DFT results

formula	space group	system	theory	remark	theoretical band gap [eV]	measured
CsInI2	C2/c	-	DSH	-	3.92	-
AlGa3SnAs2Se	Cm	-	optB86b-vdW	-	0.31	-
K3AgO2	Ibam	-	HISS+SOC	-	3.65	-
alpha-elemental nitrogen	Pa-3	3 GPa	DD-RSH-CAM	-	13.76	N2 (Pa-3): optical gap 8.5 eV (film, 6 K, VUV absorption)
Mo2Ge	I4/mmm	-	PBEsol	-	0.00	-
Fe	Fm-3m	-	PBEsol+DMFT	-	0.00	Fe (Im-3m): band gap 0 eV (a metal, no gap)
MgZnSe2	Pna21	-	revPBE0	-	3.72	-
TiNi2Al	I4/mmm	-	MS-B86bl	-	0.00	TiNi2Al (Heusler, Fm-3m): band gap 0 eV (a metal, no gap)
CsLaIn2I6	R3	(0001)-plane biaxial strain: +1.6%, cell clamped out of plane	r2SCAN	-	2.50	-
Mg3ZnO4	Cmmm	ε_biax = -1% in the (001) plane	r2SCAN	-	4.29	-
SnSbO2I	I4mm	-	GW (G₀W₀@PBEsol)	-	1.94	-
V7Cu	Im-3m	-	r2SCAN-L	-	0.00	-
orthorhombic bismuth metasilicate	Cmc21	(100)-plane biaxial strain: -1.5%, cell clamped out of plane	MVS	-	3.66	-
Al2PN	P4/mmm	-	optB88-vdW	-	0.00	-
magnesium carbodiimide	P63/mmc	-	B3LYP	-	5.39	-
InGaAl2Sb4	Amm2	-	WC	doubtful: the gap is so narrow that the bands may be crossed or inverted	0.10	-